CaF<sub>2</sub> (Fm-3m, no. 225) (under biaxial strain of +1% in the (110) plane) was studied in PET-OMat-S (machine-learned potential), where its lattice thermal conductivity (κ<sub>xx</sub> + κ<sub>yy</sub> + κ<sub>zz</sub>)/3 at 300 K equals 6.067 W/m-K and its direction-averaged lattice contribution to the thermal conductivity at 300 K with every element isotopically pure equals 6.086 W/m-K. Experiment gives unstrained CaF2 (Fm-3m) a thermal conductivity of 10 W/(m K) (295 K). Within PET-OMAD-S+D3(BJ) (machine-learned potential), Mg2Zn3O5 (I4/mmm) (+3% biaxial strain in the (001) plane) is found to have a lattice thermal conductivity (κ<sub>xx</sub> + κ<sub>yy</sub> + κ<sub>zz</sub>)/3 at 300 K of 7.583 W/m-K, a 300 K lattice thermal conductivity (LTC) transverse to the c axis of 7.593 W/m-K and a direction-averaged lattice contribution to the thermal conductivity at 300 K with every element isotopically pure of 7.645 W/m-K. Within PET-OMat-S+D3(BJ) (machine-learned potential), HfZrS4 (P-3m1) (2 + 2 superlattice) is found to have a lattice thermal conductivity (κ<sub>xx</sub> + κ<sub>yy</sub> + κ<sub>zz</sub>)/3 at 300 K of 8.400 W/m-K, a 300 K lattice thermal conductivity (LTC) transverse to the c axis of 11.94 W/m-K, a c-axis component of the lattice thermal conductivity tensor at 300 K of 1.326 W/m-K and a direction-averaged lattice contribution to the thermal conductivity at 300 K with every element isotopically pure of 8.523 W/m-K. Within PET-OMat-S+D3(BJ) (machine-learned potential), GaAl2P3 (Imm2) is found to have a lattice thermal conductivity (κ<sub>xx</sub> + κ<sub>yy</sub> + κ<sub>zz</sub>)/3 at 300 K of 40.88 W/m-K and a direction-averaged lattice contribution to the thermal conductivity at 300 K with every element isotopically pure of 41.79 W/m-K. Within r2SCAN, TiSiO<sub>4</sub> (Cmmm, no. 65) (external pressure of 20 GPa) (remark: doubtful) is found to have a lattice thermal conductivity (κ<sub>xx</sub> + κ<sub>yy</sub> + κ<sub>zz</sub>)/3 at 300 K of 45.48 W/m-K and a direction-averaged lattice contribution to the thermal conductivity at 300 K with every element isotopically pure of 46.12 W/m-K. Within r2SCAN, Mg6ZnO7 (R-3m) is found to have a lattice thermal conductivity (κ<sub>xx</sub> + κ<sub>yy</sub> + κ<sub>zz</sub>)/3 at 300 K of 17.49 W/m-K, a 300 K lattice thermal conductivity (LTC) transverse to the c axis of 20.88 W/m-K, a c-axis component of the lattice thermal conductivity tensor at 300 K of 10.73 W/m-K and a direction-averaged lattice contribution to the thermal conductivity at 300 K with every element isotopically pure of 18.60 W/m-K. AlSiCN (P3m1) was studied in PET-OMAD-S+D3(BJ) (machine-learned potential), where its lattice thermal conductivity (κ<sub>xx</sub> + κ<sub>yy</sub> + κ<sub>zz</sub>)/3 at 300 K equals 303.3 W/m-K, its 300 K lattice thermal conductivity (LTC) transverse to the c axis equals 334.1 W/m-K, its c-axis component of the lattice thermal conductivity tensor at 300 K equals 241.6 W/m-K and its direction-averaged lattice contribution to the thermal conductivity at 300 K with every element isotopically pure equals 313.7 W/m-K. Within r2SCAN, CuCNTe (R3m, no. 160) (remark: doubtful: two programs disagree under PBEsol) is found to have a lattice thermal conductivity (κ<sub>xx</sub> + κ<sub>yy</sub> + κ<sub>zz</sub>)/3 at 300 K of 3.739 W/m-K, a 300 K lattice thermal conductivity (LTC) transverse to the c axis of 2.946 W/m-K, a c-axis component of the lattice thermal conductivity tensor at 300 K of 5.327 W/m-K and a direction-averaged lattice contribution to the thermal conductivity at 300 K with every element isotopically pure of 3.761 W/m-K. hexagonal LiO (P63/mmc) (-1.5% uniaxial strain along [11-20]) was studied in PET-OMAD-S+D3(BJ) (machine-learned potential), where its lattice thermal conductivity (κ<sub>xx</sub> + κ<sub>yy</sub> + κ<sub>zz</sub>)/3 at 300 K equals 9.044 W/m-K, its 300 K lattice thermal conductivity (LTC) transverse to the c axis equals 9.710 W/m-K, its c-axis component of the lattice thermal conductivity tensor at 300 K equals 7.713 W/m-K and its direction-averaged lattice contribution to the thermal conductivity at 300 K with every element isotopically pure equals 9.151 W/m-K. Ga<sub>2</sub>AlN<sub>3</sub> (P3m1, no. 156) (external pressure of 5 GPa) was studied in PET-MAD-S 1.6 (machine-learned potential), where its lattice thermal conductivity (κ<sub>xx</sub> + κ<sub>yy</sub> + κ<sub>zz</sub>)/3 at 300 K equals 158.7 W/m-K, its 300 K lattice thermal conductivity (LTC) transverse to the c axis equals 176.6 W/m-K, its c-axis component of the lattice thermal conductivity tensor at 300 K equals 122.8 W/m-K and its direction-averaged lattice contribution to the thermal conductivity at 300 K with every element isotopically pure equals 180.3 W/m-K. rhombohedral GeTe (under biaxial strain of -0.5% in the (0001) plane) was studied in PBEsol (remark: doubtful: two programs disagree under PBEsol), where its lattice thermal conductivity (κ<sub>xx</sub> + κ<sub>yy</sub> + κ<sub>zz</sub>)/3 at 300 K equals 4.401 W/m-K, its 300 K lattice thermal conductivity (LTC) transverse to the c axis equals 4.726 W/m-K and its direction-averaged lattice contribution to the thermal conductivity at 300 K with every element isotopically pure equals 4.512 W/m-K. When GeTe (rhombohedral, R3m) is measured, the thermal conductivity is 3.37 W/(m K) (polycrystal, 7.8e+20 carriers per cm³, 298 K, lattice part) and the thermal conductivity is 8 W/(m K) (300 K, total, p-type with high carrier concentration). Within PET-OMat-S (machine-learned potential), Ge<sub>3</sub>Si<sub>4</sub> (R3m, no. 160) is found to have a lattice thermal conductivity (κ<sub>xx</sub> + κ<sub>yy</sub> + κ<sub>zz</sub>)/3 at 300 K of 38.60 W/m-K, a 300 K lattice thermal conductivity (LTC) transverse to the c axis of 46.59 W/m-K, a c-axis component of the lattice thermal conductivity tensor at 300 K of 22.62 W/m-K and a direction-averaged lattice contribution to the thermal conductivity at 300 K with every element isotopically pure of 44.28 W/m-K.